| compound | symmetry | system | theory | remark | result | measured |
|---|---|---|---|---|---|---|
| Ta | Im-3m | - | RPBE | - | bulk modulus 188 GPa | bulk modulus 200 GPa |
| AlBCSe | P3m1, No. 156 | - | rVV10 | - | DOS within ~0.2 eV of EF 0.284 states/eV per atom; average Fermi velocity 9.108 10⁵ m/s | - |
| PbFe2SnO6 | R3 | - | DFT (PBE) | - | C13 65.61 GPa; C33 160.9 GPa; C44 34.19 GPa; largest local magnetic moment (spin contribution) 3.748 μ_B; Poisson's ratio (Voigt–Reuss–Hill average) 0.332; longitudinal sound velocity vl (polycrystalline) 4.947 km/s | - |
| InB₅N₆ | Cm, No. 8 | - | rev-vdW-DF2 | - | density ρ 3.948 g cm⁻³; average nearest-neighbour interatomic distance 1.513 Å; a 4.533 Å; b 7.678 Å; lattice constant c 6.485 Å; lattice angle β of the conventional cell 109.5 deg | - |
| CuVBr₂F | P2/m, No. 10 | - | DFT (PBEsol) | - | cell volume per atom 19 Å3/atom | - |
| PdCoMn₂Sb₂ | R3m, No. 160 | - | PET-OMat-S (machine-learned potential) | - | lowest q = 0 optical phonon frequency ν_opt (minus sign if imaginary) 80.16 1/cm | - |
| AlMn₃Pt₄ | Im3̄m, No. 229 | with the lattice vectors of Ni₄Mn₃Al | DFT (PBEsol) | - | average nearest-neighbour interatomic distance 2.482 Å; average of the 8 shortest interatomic distances from the Pt site 2.482 Å | - |
| NiPtCo₆ | P6̄m2, No. 187 | +2% [112̄0] uniaxial strain | EAM (force field) | - | E_strain 1.927 meV per atom; uniaxial tensile stress (negative in compression) 2.604 GPa | - |
| La2Ni4Zn3Ge3 | P6/mmm | +2.4% biaxial strain in the (0001) plane | DFT (PBEsol) | - | cell volume per atom 16 Å3/atom | - |
| B2 YMg | Pm3̄m, No. 221 | - | revPBE | - | DOS within ~0.2 eV of EF 1.275 states/eV per atom; average Fermi velocity 3.104 10⁵ m/s | - |
| Nb₂Zr₄C₃N₃ | P3̄m1, No. 164 | P3̄m1 ordered phase, 17% dissimilar pairs | PET-OMat-S (machine-learned potential) | - | formation energy per atom -1.2 eV per atom | - |
| TiAl₂PbO₆ | P4/mmm, No. 123 | P = 2.5 GPa | DFT (PBE) | - | volumetric change -1.317 % | - |
| AlGa₂Sc₃N₆ | Cm, No. 8 | under biaxial strain of -0.8% in the (100) plane | DFT (PBE) | - | a 11.83 Å; b 3.348 Å; lattice constant c 7.761 Å; density ρ 4.220 g cm⁻³; average nearest-neighbour interatomic distance 1.980 Å; shortest Sc nearest-neighbour distance 2.046 Å | - |
| SnHfO₄ | Cmmm, No. 65 | +1% [100] uniaxial strain | rev-vdW-DF2 | - | cell volume per atom 13 Å3/atom | - |
| Bi₃SbSe₃Te₃ | - | nanosheet | DFT (r2SCAN) | doubtful | E_vac − E_VBM 5.6 eV | - |
| GeBi₃SbS₇ | P3m1, No. 156 | - | r2SCAN+rVV10 | - | hole effective mass mh* harmonically averaged over directions 0.410 m_0 | - |
| rhombohedral barium metatitanate | - | - | PBE0 | doubtful: the step to a band edge, which was taken from another method's bands, may not hold here | calculated Eg^dir 4.839 eV | BaTiO3 (P4mm): smallest direct gap 3.05 eV (298 K, optical absorption) |
| SnMgO₂ | R3̄m, No. 166 | - | DFT (PBE) | - | cell volume per atom 13 Å3/atom | - |
| Pd₂La | P6/mmm, No. 191 | under biaxial strain of -1% in the (0001) plane | PET-OMat-S (machine-learned potential) | - | E_strain 2.389 meV per atom; mean biaxial stress (tension positive) -1.751 GPa | - |
| W₃Ta | Pm3̄n, No. 223 | under biaxial strain of +2% in the (110) plane | DFT-LDA | - | calculated bandgap 0.0 eV | - |
| CoMn | P4/mmm, No. 123 | - | DFT (r2SCAN) | - | total DOS at the Fermi energy 1.117 states/eV per atom; average Fermi velocity 3.484 10⁵ m/s; spin polarization around the Fermi energy 4.52 %; largest local magnetic moment (spin contribution) 1.516 μ_B | - |
| ZnMg₄O₅ | R3̄m, No. 166 | - | PW91 | - | conduction-band effective mass 0.36 m_0 | - |
| Bi₃Sb | R3m, No. 160 | - | PBEsol+D3(BJ) | - | cell volume per atom 32 Å3/atom | - |
| ZnCd₃Te₄ | Cm, No. 8 | under biaxial strain of +1.5% in the (001) plane | GLLB-SC | - | conduction-band effective mass 0.08 m_0 | - |
| AlInN₂ | P3m1, No. 156 | under biaxial strain of +0.5% in the (0001) plane | r2SCAN+D3(BJ) | - | hole effective mass mh* harmonically averaged over directions 0.495 m_0; E_strain 0.663 meV per atom; mean biaxial stress (tension positive) 1.649 GPa | - |
| ZrGeTe | P4/nmm, No. 129 | - | DFT-LDA | without LO-TO splitting | top zone-centre optical mode 239 1/cm | - |
| germanium(II) selenide (GeSe) | - | nanosheet, -3% equibiaxial in-plane strain | DFT (PBE) | - | E_strain 13.14 meV per atom; mean in-plane stress (σxx + σyy)/2 (negative in compression) -1.784 N/m | - |
| Sb₆Al₂N₇P | Cm, No. 8 | - | PET-OMat-S (machine-learned potential) | without LO-TO splitting | top zone-centre optical mode 699 1/cm | - |
| Zn₂CdMgS₄ | Cm, No. 8 | - | MACE-MPA-0 (machine-learned potential) | - | polycrystalline shear modulus in the Voigt-Reuss-Hill approximation 23.26 GPa; VRH Young's modulus 61.91 GPa | - |
| elemental bismuth-I | - | - | DFT (PBE) | - | a 4.585 Å; lattice constant c 12.14 Å; density ρ 9.419 g cm⁻³; average nearest-neighbour interatomic distance 3.108 Å; shortest Bi nearest-neighbour distance 3.108 Å; maximum distance from Bi to its first-shell neighbors 3.108 Å | a = 4.55 Å (hexagonal axes), density 9.78 g/cm³ |
| HfSSe | P3m1, No. 156 | under biaxial strain of +3% in the (0001) plane | PBE+D3(BJ) | - | calculated Eg^dir 1.116 eV | - |
| AuCoFe₂ | P4/mmm, No. 123 | - | DFT (PBE) | - | magnetization M 1.8 Bohr magnetons per atom | - |